Q: What does r²SCAN, from the Fermi surface give for CoNi4Ga6 (P4/mmm)?
A: The mean plasma frequency is 5.43 eV.

Q: What does r²SCAN+rVV10 give for GaAlSe2 (R3m)?
A: The density is 4.27 g/cm³, the energy above competing phases is 35 meV/atom and the cohesive energy is 3.80 eV/atom.

Task: estimate the r2SCAN meta-GGA result for K2Ag2Cd (R-3m).
Answer: volume 40.1 Å³/atom

Task: estimate the r2SCAN meta-GGA result for vanadium diboride (I41/amd).
Answer: formation energy -0.76 eV/atom
Experimentally, VB2 (P6/mmm) has a formation enthalpy of -203.76 kJ/mol (298 K).

Task: estimate the r²SCAN+rVV10 result for NbSnSb (Fmmm).
Answer: share of sunlight that a flat surface absorbs 48 %, plasmonic quality −ε1/ε2 at 633 nm 0.00 and reflectance at 633 nm 50 %

Task: estimate the phonons alone in r²SCAN, at 300 K result for Sc2PtAuSb2 (P-4m2).
Answer: mean free path of electrons at 300 K in r2SCAN 1.8 nm

Q: What does r2SCAN meta-GGA give for β-bismuth niobate?
A: The net magnetic moment is 0.00 μB/atom.

Q: What does r2SCAN meta-GGA give for palladium diphosphide (I-42d)?
A: The volume is 16.8 Å³/atom.

Q: What does r2SCAN meta-GGA give for TbNiCuSi6 (Cmcm)?
A: The formation energy is -0.23 eV/atom.

Task: estimate the r²SCAN+D4 result for BiPSeS3 (P-1).
Answer: exfoliation energy 12.9 meV/Å²

Q: What does r2SCAN meta-GGA give for Co2ReN3 (P4/mmm)?
A: The largest atomic moment is 1.31 μB, the magnetisation is 0.72 T, the size of the spin polarisation at Fermi level is 33 % and the lead of parallel spins over the best other order is 14.5 meV per magnetic atom.

Q: What does r2SCAN meta-GGA give for Mg2SnS4 (I-4)?
A: The volume is 24.8 Å³/atom.

Q: What does r²SCAN+D4 give for Hg2SbF7 (C2/m)?
A: The volume is 17.6 Å³/atom.

Q: What does r2SCAN meta-GGA give for Lu2PtN2 (I4/mmm)?
A: The density is 13.63 g/cm³, the energy above competing phases is 25 meV/atom, the cohesive energy is 6.44 eV/atom and the states at Fermi level is 0.10 per eV per atom.

Q: What does r²SCAN+U give for LiNiMn2O6 (R3)?
A: The net magnetic moment is 0.00 μB/atom.

Q: What does r²SCAN+rVV10 give for Li2PdH4 (I41/acd)?
A: The net magnetic moment is 0.00 μB/atom.

Q: What does r²SCAN+D4 give for NdOBr (P4/nmm)?
A: The volume is 20.9 Å³/atom.
As measured, it has a volume of 20.49 Å³/atom (diffraction).

Task: estimate the r2SCAN meta-GGA result for FeOs3 (P63/mmc).
Answer: formation energy 0.12 eV/atom

Task: estimate the r²SCAN+rVV10 result for NdPd2As2 (I4/mmm).
Answer: formation energy -0.94 eV/atom

Task: estimate the r2SCAN meta-GGA result for LiICl6 (R-3).
Answer: volume 25.4 Å³/atom

Q: What does r²SCAN+rVV10, at 0 K, by one route give for PbHgI4 (P1)?
A: The spontaneous polarisation is 12.6 μC/cm².

Task: estimate the r²SCAN+D4 result for AgCuI2 (F-43m).
Answer: volume 30.6 Å³/atom

Task: estimate the linear response in PBEsol result for OsB2 (P63/mmc).
Answer: electron-phonon coupling λ 0.65
In the lab, OsB2 (Pmmn) shows an electron–phonon coupling constant of 0.5 (by McMillan's formula, inverted McMillan formula).

Task: estimate the HSE06 hybrid DFT result for Li2ZrBr6 (P-31m).
Answer: computed least direct gap 3.85 eV

Task: estimate the PBEsol, from the optical spectrum result for ScZnGeP (P4/nmm) (wavelength: 1550, thickness: 10).
Answer: plasma energy of the free electrons 3.99 eV

Task: estimate the DFT (PBEsol) result for BaGa4 (I4/mmm).
Answer: phonon-limited resistivity at 300 K 19.2 μΩ cm

Task: estimate the r²SCAN+U result for lead nickelate (R3c).
Answer: density 8.81 g/cm³ and energy above competing phases -19 meV/atom

Q: What does r²SCAN+rVV10 give for Tl4BaI6 (I4/mmm)?
A: The formation energy is -1.07 eV/atom.

Task: estimate the r²SCAN, for one domain at 0 K result for K3(CO3)F (R3m).
Answer: size of the longitudinal piezoelectric coefficient d along c 16.3 pC/N

Task: estimate the r2SCAN meta-GGA result for PdSnTe (F-43m).
Answer: formation energy -0.28 eV/atom

Q: What does r2SCAN meta-GGA give for MoTcRh2 (I-4m2)?
A: The volume is 14.2 Å³/atom.

Q: What does Boltzmann equation in PET-MAD, on a structure that the potential relaxed and DFT didn't give for Cu2AlRhO4 (P2/m) (temperature: 300)?
A: The mean lattice thermal conductivity at 300 K by the Boltzmann equation in a learned potential is 42.88 W/(m K), the lattice thermal conductivity in its best direction at 300 K by the Boltzmann equation in a learned potential is 54.87 W/(m K), the lattice thermal conductivity in its worst direction at 300 K by the Boltzmann equation in a learned potential is 32.43 W/(m K), the ratio of the best direction's lattice thermal conductivity to the worst's at 300 K by the Boltzmann equation in a learned potential is 1.69, the mean lattice thermal conductivity with one isotope of each element at 300 K by the Boltzmann equation in a learned potential is 44.05 W/(m K) and the mean width of the phonons, as a share of their frequency, at 300 K by the Boltzmann equation in a learned potential is 1.3 %.